BEEF-vdW, with its ensemble's spread gives L21 Pd2HfIn an E_f of -0.64 eV/atom.

BEEF-vdW gives Na1 O4 V2 (space group C2/c) a V spin magnetic moment ms of 1.16 μB.

LAK gives hexavanadium tridecaoxide (V6O13) (space group C2/m) a unit-cell edge length a of 11.976 angstrom, a b of 3.668 angstrom, a c of 10.262 angstrom and a crystallographic angle β of 100.86 deg. In the lab, it shows a = 11.922, b = 3.68, c = 10.138 Å (on the paper's own axes).

PBE+D3 gives copper(I) azide (CuN3) (space group I4_1/a) an E_f of 0.61 eV/atom. In the lab, CuN3 (I41/a) shows a formation enthalpy of 67.23 kcal/mol.

DFT-PBEsol predicts that strontium aluminum niobate (Sr2AlNbO6) (space group Fm-3m) has an optical dielectric constant of 4.64.

r2SCAN, at 300 K with vibrations predicts that hexagonal rhenium diboride has a volume per atom of 9.2 Å3/atom. Experiment gives ReB2 (P63/mmc) a volume of 9.08 Å³/atom (diffraction).

DFT-PBE gives Cu2MnAl Heusler alloy (space group Fm-3m) a Mn spin magnetic moment ms of 3.38 μB. When it is measured, the ordered moment is 3.7 μB (for Mn, 77 K, neutron diffraction).

r2SCAN+D3 predicts that olivine lithium nickel phosphate has a unit-cell edge length a of 9.959 angstrom, a b of 5.814 angstrom and a c of 4.652 angstrom. Measurements on LiNiPO4 (Pnma) find a = 10.02 Å (olivine, orthorhombic Pnma, Pnma setting, on the paper's own axes).